Simulation summary

At the PET-MAD-S 1.6+D3(BJ) (machine-learned potential) level, Cu2TlCsF4 (I222) shows a ΔHf of -1.78 eV per atom.

At the r2SCAN+rVV10 level, Sn3PdNi3 (Cm) shows a volume per atom of 16.3 Å3/atom.

According to r2SCAN+D3(BJ), monoclinic benzene (C6H6) ((001) in-plane biaxial strain of -1.5%) has a computed Eg of 4.52 eV.

At the rVV10 level, VTiS2Se2 (P-3m1) (remark: without LO-TO splitting) shows an ω_max(Γ) of 373 cm⁻¹.

At the GGA-PBEsol level, WC (P63/mmc) shows a near-Fermi-level density of states (DOS, window half-width ≈ 0.2 eV) of 0.527 states/eV per atom.

According to r2SCAN meta-GGA, NbCsN2 (Fd-3m) has a volume per atom of 22.0 Å3/atom.

As measured, unstrained Fe2Zr (Fd-3m) has an ordered moment of 2.11 μB (single crystal, for Fe, 4.2 K, polarized and unpolarized neutron diffraction). At the GGA-PBEsol level, MgCu2-type Fe2Zr ((001) in-plane biaxial strain of -1.5%) shows a near-Fermi-level density of states (DOS, window half-width ≈ 0.2 eV) of 0.951 states/eV per atom, a spin polarisation in the vicinity of the Fermi level of -17.28 %, a maximum spin magnetic moment on a single atom of 1.656 Bohr magnetons, an E(ε) − E(0) of 4.921 meV/atom and an avg. in-plane stress (+ = tension) of -3.694 GPa.

According to HISS, K2Ge2Se5 (P21/c) has an average electron effective mass of 0.40 m_e.

According to HSE06+D3(BJ), ordered HfS1.5Se0.5 (R3m) (using the Mo2S3Se cell parameters) has a computed Eg of 0.00 eV.

According to r2SCAN meta-GGA, PbHgSe2 (P-4m2) (using the CdHgSe2 cell parameters) has a computed Eg of 0.78 eV.

At the HSE06 hybrid DFT level, YNa2KCl6 (R3) ((0001) in-plane biaxial strain of -1.5%) shows a unit-cell edge length a of 7.047 Å, a length of lattice vector c of 19.80 Å, a mass density of 2.263 g/cc, a mean nearest-neighbor separation of 2.710 Å, a d_min(Y–first shell) of 2.643 Å and a maximum distance from Y to its first-shell neighbors of 2.645 Å.

At the DFT-LDA level, InAg3P2O8 (C2/m) ((001) in-plane biaxial strain of +1.5%) shows an average electron effective mass of 0.42 m_e.

At the PET-OMat-S (machine-learned potential) level, Ga5Ti4Sc (P4/mmm) (remark: without LO-TO splitting) shows an ω_max(Γ) of 254 cm⁻¹.

At the DFT-LDA level, WTa2TiS8 (P2/m) shows a computed Eg of 0.00 eV.

At the optB86b-vdW level, CuMnZr4 (P4/mmm) (remark: doubtful: it includes the strain energy of another functional's geometry) shows a ΔHf of -0.08 eV per atom.

At the revM06 level, As2O5 (P63/mmc) shows a computed smallest valence-to-conduction band gap at the same k-point of 5.255 eV.

At the GGA-PBEsol level, Cr3AlN2 (P63/mmc) shows a near-Fermi-level density of states (DOS, window half-width ≈ 0.4 eV) of 0.868 states/eV per atom, a spin polarisation in the vicinity of the Fermi level of 35.64 %, a Hill shear modulus of 102.1 GPa, a Young's modulus (Voigt–Reuss–Hill average) of 265.2 GPa, an elastic tensor component C11 of 328.2 GPa and an elastic tensor component C12 of 159.0 GPa.

According to HSE06 hybrid DFT, CoCr (P-6m2) has a near-Fermi-level density of states (DOS, window half-width ≈ 0.2 eV) of 0.684 states/eV per atom, a ⟨vF⟩ of 5.996 10⁵ m/s and a structural energy difference relative to the P4/mmm form of 186.2 meV/atom.

According to SevenNet-0 (machine-learned potential), NaO2Cl (Cmcm) (remark: doubtful: it relaxed to a cell whose proportions differ from the given one's by over 8%) has a bulk elastic modulus of 24 GPa.

According to PBEsol+SOC, TiFeSi2 (Fm-3m) has a near-Fermi-level density of states (DOS, window half-width ≈ 0.2 eV) of 0.974 states/eV per atom, a maximum spin magnetic moment on a single atom of 0.927 Bohr magnetons and a largest absolute orbital contribution to an atom's magnetic moment of 0.020 Bohr magnetons.

At the WC level, RbZn2Cl5 (C2) shows a ΔHf of -1.48 eV per atom.

At the GGA-PBEsol level, AgScSrTe3 (Cmcm) shows a bulk elastic modulus of 44 GPa.

At the GGA-PBEsol level, NbAl6 (C2/m) (+0.8% uniaxial strain along [001]) shows a volume per atom of 16.4 Å3/atom.

At the MACE-MPA-0 (machine-learned potential) level, AlZnHf2 (Amm2) shows a bulk elastic modulus of 113 GPa.